Computed values

Compound  Space group  System  Functional  Remark  Result  experiment
monoclinic Ge3Si5  Cm  -0.75% uniaxial strain along [100]  PET-OMat-S (machine-learned potential)  without LO-TO splitting  highest zone-center phonon 481 cm-1  -
rock-salt tin monoselenide  Fm-3m  -  DFT-PBEsol  -  elastic constant C11 149.4 GPa; elastic constant C12 10.26 GPa  -
tetragonal NaLaTa2O7  P4/mmm  -  DFT-PBEsol  -  formation energy -2.9 eV/atom  -
trigonal W3TiS6Se2  P3m1  -  MACE-MPA-0 (machine-learned potential)  doubtful: it includes the strain energy of another functional's geometry  formation energy -0.8 eV/atom  -
zinc-blende GaAs  F-43m  -  GFN1-xTB (tight binding)  -  bulk modulus 56 GPa  bulk modulus 75.2 GPa (300 K)
monoclinic Ge3Sn  P21/m  -0.8% biaxial strain in the (001) plane  DFT-r2SCAN  -  volume 25 Å³/atom  -
tetragonal MgZnSe2  P4/mmm  -  PET-OMAD-S (machine-learned potential)  -  shear modulus (Hill average) 39.26 GPa; Young's modulus (Hill average) 99.22 GPa; elastic constant C11 122.0 GPa; elastic constant C12 47.32 GPa; elastic constant C13 40.34 GPa; elastic constant C33 129.2 GPa  -
w-boron nitride  -  -  HSEsol  -  computed smallest direct gap 9.840 eV  BN (hexagonal (layered), P63/mmc): smallest direct gap 6.42 eV (film, 300 K, photocurrent excitation spectroscopy)